Simulation summary

compound, symmetry, case, experiment, functional, result
antifluorite Na2Se, -, -1% biaxial strain in the (110) plane, -, DFT-PBEsol, Voigt–Reuss–Hill shear modulus 15.43 GPa; Hill Young's modulus E_H 38.78 GPa; energy difference ΔE with respect to the unstrained lattice 0.845 meV/atom; avg. in-plane stress (+ = tension) -0.516 GPa; polycrystalline Poisson's ratio ν (Hill average) 0.257
B2PSb, "R3m, rhombohedral", +3% biaxial strain in the (0001) plane, -, DFT-PBEsol, Voigt–Reuss–Hill shear modulus 100.0 GPa; Hill Young's modulus E_H 227.0 GPa; elastic tensor component C11 227.5 GPa; elastic tensor component C12 33.16 GPa; elastic tensor component C13 31.23 GPa
cristobalite-type GeO2, "P41212, tetragonal", -, "GeO2 (amorphous): Young's modulus 43.1 GPa; GeO2 (tetragonal, P42/mnm): shear modulus 150 GPa", PET-OMAD-S (machine-learned potential), Voigt–Reuss–Hill shear modulus 22.93 GPa; Hill Young's modulus E_H 49.32 GPa; elastic tensor component C11 40.80 GPa; elastic tensor component C12 4.83 GPa; elastic tensor component C13 10.72 GPa; elastic tensor component C33 40.52 GPa
NbC, "P63/mmc, hexagonal", on the lattice of NbN, "unstrained NbC (B1, Fm-3m): shear modulus 188 GPa (300 K); unstrained NbC (Fm-3m): Young's modulus 580 GPa", PET-MAD-S 1.6 (machine-learned potential), Voigt–Reuss–Hill shear modulus 234.1 GPa; Hill Young's modulus E_H 564.3 GPa; elastic tensor component C11 651.8 GPa; elastic tensor component C12 273.7 GPa; elastic tensor component C13 13.69 GPa; elastic tensor component C33 969.4 GPa
stishovite (SiO2), -, -, "shear modulus 220 GPa (ultrasonic sound velocities), Young's modulus 536.16 GPa (stishovite, 298 K, isotropic aggregate average from single-crystal elastic constants), C11 466 GPa (stishovite, Brillouin scattering), C12 199 GPa (single crystal, Brillouin scattering), C13 192 GPa (single crystal, Brillouin scattering), C33 776 GPa (stishovite (rutile structure), 298 K)", PET-OMAD-S (machine-learned potential), Voigt–Reuss–Hill shear modulus 203.8 GPa; Hill Young's modulus E_H 492.4 GPa; elastic tensor component C11 402.1 GPa; elastic tensor component C12 189.9 GPa; elastic tensor component C13 179.9 GPa; elastic tensor component C33 687.0 GPa
Na2CuO2, "I4/mmm, tetragonal", -, -, SevenNet-l3i5 (machine-learned potential), Voigt–Reuss–Hill shear modulus 22.65 GPa; Hill Young's modulus E_H 57.79 GPa; elastic tensor component C11 61.77 GPa; elastic tensor component C12 24.73 GPa; elastic tensor component C13 23.24 GPa; elastic tensor component C33 144.5 GPa
defect chalcopyrite HgAl2S4, -, -, -, DFT-PBEsol, Voigt–Reuss–Hill shear modulus 22.49 GPa; Hill Young's modulus E_H 57.01 GPa; elastic tensor component C11 58.92 GPa; elastic tensor component C12 27.44 GPa; elastic tensor component C13 34.03 GPa; elastic tensor component C33 59.69 GPa
carobbiite (KF), -, -, "shear modulus 17 GPa (rocksalt), Young's modulus 42.58 GPa (NaCl structure, polycrystal, 298 K, Voigt-Reuss-Hill average of single-crystal constants, from single-crystal elastic constants), C11 64.9 GPa (cubic, single crystal, 295 K), C12 15.2 GPa (single crystal, 300 K), C44 12.32 GPa (cubic, single crystal, 295 K)", DFT-PBE, Voigt–Reuss–Hill shear modulus 16.82 GPa; Hill Young's modulus E_H 42.43 GPa; elastic tensor component C11 60.85 GPa; elastic tensor component C12 14.10 GPa; elastic tensor component C44 13.46 GPa
TaP, "I41md, tetragonal", -, -, DFT-PBEsol, Voigt–Reuss–Hill shear modulus 132.1 GPa; Hill Young's modulus E_H 330.3 GPa; elastic tensor component C11 392.6 GPa; elastic tensor component C12 167.7 GPa; elastic tensor component C13 138.8 GPa; elastic tensor component C33 325.2 GPa
Ba2Mg4SbAs3, "Cm, monoclinic", -, -, DFT-PBEsol, Voigt–Reuss–Hill shear modulus 31.91 GPa; Hill Young's modulus E_H 77.77 GPa; maximum zone-centre vibrational frequency of the computational cell 288.8 cm^-1; energy relative to the composition-weighted average of BaMg2Sb2 and BaMg2As2 in their P-3m1 forms 13.46 meV/atom; polycrystalline Poisson's ratio ν (Hill average) 0.218; longitudinal wave velocity of the polycrystalline aggregate 4.536 km s⁻¹
rock-salt CaSe, "Fm-3m, cubic", -1.2% biaxial strain in the (001) plane, -, DFT-PBEsol, Voigt–Reuss–Hill shear modulus 36.59 GPa; Hill Young's modulus E_H 90.39 GPa; energy difference ΔE with respect to the unstrained lattice 3.516 meV/atom; avg. in-plane stress (+ = tension) -1.702 GPa; polycrystalline Poisson's ratio ν (Hill average) 0.235
Ta3Ru2Ga, "P4/mmm, tetragonal", -, -, MACE-MPA-0 (machine-learned potential), Voigt–Reuss–Hill shear modulus 71.74 GPa; Hill Young's modulus E_H 192.3 GPa; elastic tensor component C11 328.3 GPa; elastic tensor component C12 139.6 GPa; elastic tensor component C13 149.4 GPa; elastic tensor component C33 276.4 GPa